First-principles data

Ti2Ta2CoAl7 [Imm2]
functional: DFT-r2SCAN
V/N: 15 Å³ per atom

cubic SnTi3 [Pm-3m], -1.2% biaxial strain in the (110) plane
functional: WC
mean density of states in a window of roughly ±0.2 eV centred on E_F: 1.479 states/eV per atom

tetragonal Sc2Sr3O6 [I4/mmm], +4.5% shear strain between [100] and [001]
functional: DFT-r2SCAN
mean nearest-neighbour distance: 2.137 angstrom
minimum first-shell coordination distance d_min of Sc: 1.959 angstrom
longest Sc bond length in the first coordination shell: 2.078 angstrom

trigonal HgZnMg4As4 [P3m1]
functional: WC
remark: doubtful: the gap is so narrow that the bands may be crossed or inverted
theoretical lowest direct band-gap energy E_dir: 0.095 eV

CdS [R3m]
functional: DFT-HSE06
theoretical lowest direct band-gap energy E_dir: 2.193 eV
experiment: CdS (P63mc): band gap = 2.42 eV (bulk)

rhombohedral ZnNa4As2 [R-3m]
functional: HSE12
theoretical E_g: 1.4 eV

monoclinic Au2Ag3Pd5Mg2 [Cm]
functional: WC
V/N: 16 Å³ per atom

monoclinic Ti2KCsO12I2 [C2], +2.4% biaxial strain in the (001) plane
functional: DFT-HSE06
lattice parameter along the a axis: 14.22 angstrom
cell length b: 9.164 angstrom
cell parameter along the c axis: 5.089 angstrom
mass density: 3.886 g/cc
mean nearest-neighbour distance: 2.000 angstrom
minimum first-shell coordination distance d_min of K: 2.927 angstrom

trigonal PtNbHfS6 [P3m1]
functional: rev-vdW-DF2
V/N: 20 Å³ per atom

Li2GeO3 [Cmc21]
functional: DFT-PBEsol
remark: without LO-TO splitting
highest phonon wavenumber at q = 0 (without LO–TO splitting): 782 cm^-1

trigonal Hg3MgSe3Te [P3m1], -3% biaxial strain in the (11-20) plane
functional: DFT-r2SCAN
strain component in the direction normal to (11-20): 3.599 %

trigonal In2CuAuNi2 [P3m1]
functional: MACE-MPA-0 (machine-learned potential)
remark: without LO-TO splitting
highest phonon wavenumber at q = 0 (without LO–TO splitting): 174 cm^-1

cubic RhThAs [F-43m]
functional: DFT-r2SCAN
median optical transition energy: 3.298 eV

Ru3CuZn4 [Cmcm]
functional: PET-OMat-S (machine-learned potential)
lowest q = 0 optical phonon frequency ν_opt (minus sign if imaginary): -33.92 cm^-1

monoclinic In2Au6Cu [C2/m]
functional: BLYP
remark: doubtful: it includes the strain energy of another functional's geometry
ΔE_f: 0.0 eV per atom

monoclinic AgRhP2O8 [C2/m], +3% biaxial strain in the (001) plane, other dimensions held
functional: DFT-r2SCAN
mean nearest-neighbour distance: 1.622 angstrom
minimum first-shell coordination distance d_min of O: 1.504 angstrom
longest O bond length in the first coordination shell: 1.574 angstrom

cubic Ti2CoO4 [Fd-3m]
functional: DFT-r2SCAN
remark: doubtful
mean density of states in a window of roughly ±0.4 eV centred on E_F: 0.441 states/eV per atom
spin polarization ratio near the Fermi energy: -82.87 %
largest on-site spin moment: 2.436 Bohr magnetons

trigonal Ga8TeSe4S3 [P3m1]
functional: PET-OMAD-S+D3(BJ) (machine-learned potential)
V/N: 22 Å³ per atom

CClN [I4mm]
functional: r2SCAN+D3(BJ)
V/N: 23 Å³ per atom
experiment: CClN (Pmmn): volume = 21.63 Å³/atom (diffraction)

trigonal NiIr2 [P-3m1]
functional: PBEsol+DMFT
max. long-lived d moment (PM state): 0.157 Bohr magnetons
maximum instantaneous local moment of a d shell: 1.051 Bohr magnetons
m*/m_band: 1.274

trigonal Ti2S3Te [P3m1], at 2 GPa
functional: optB88-vdW
mean density of states in a window of roughly ±0.2 eV centred on E_F: 0.371 states/eV per atom

Sr4CuAg3Zn2 [Cm], -1% biaxial strain in the (001) plane
functional: PET-OMat-S (machine-learned potential)
V/N: 27 Å³ per atom

hexagonal CrMo2N [P6_3/mmc]
functional: AM05
total magnetic moment per atom: 0.3 μB per atom

Hf3Si2 [P4/mbm]
functional: DFT-HSE06
ΔE_f: -0.9 eV per atom

trigonal Nb3TiSi2Sn2 [P-3m1], P-3m1 order with 5% unlike pairs
functional: MACE-MPA-0 (machine-learned potential)
energy relative to the ordered P3m1 structure: 2.939 meV per atom

tetragonal AuPdTi [I4mm], -2% uniaxial strain along [110]
functional: DFT-r2SCAN
V/N: 16 Å³ per atom

cubic MgCu4Zr [F-43m]
functional: PET-OMat-S (machine-learned potential)
V/N: 15 Å³ per atom

orthorhombic SnWTi2 [Cmcm]
functional: vdW-DF3-opt2
mean density of states in a window of roughly ±0.2 eV centred on E_F: 0.419 states/eV per atom

AuSn [P4/mmm]
functional: DFT (LDA)
mean density of states in a window of roughly ±0.2 eV centred on E_F: 0.431 states/eV per atom
average band velocity magnitude at E_F: 11.85 10⁵ m/s

tetragonal IrTa2Ge2 [P4/mbm]
functional: DFT-r2SCAN
ΔE_f: -0.2 eV per atom

trigonal Pt4VSi5 [P3m1]
functional: DFT-PBEsol
V/N: 16 Å³ per atom

tetragonal trinickel phosphide (Ni3P) [I-4], +1.2% uniaxial strain along [001]
functional: MS2
theoretical E_g: 0.0 eV
experiment: unstrained Ni3P (I-4): band gap = 0 eV (a metal, no gap)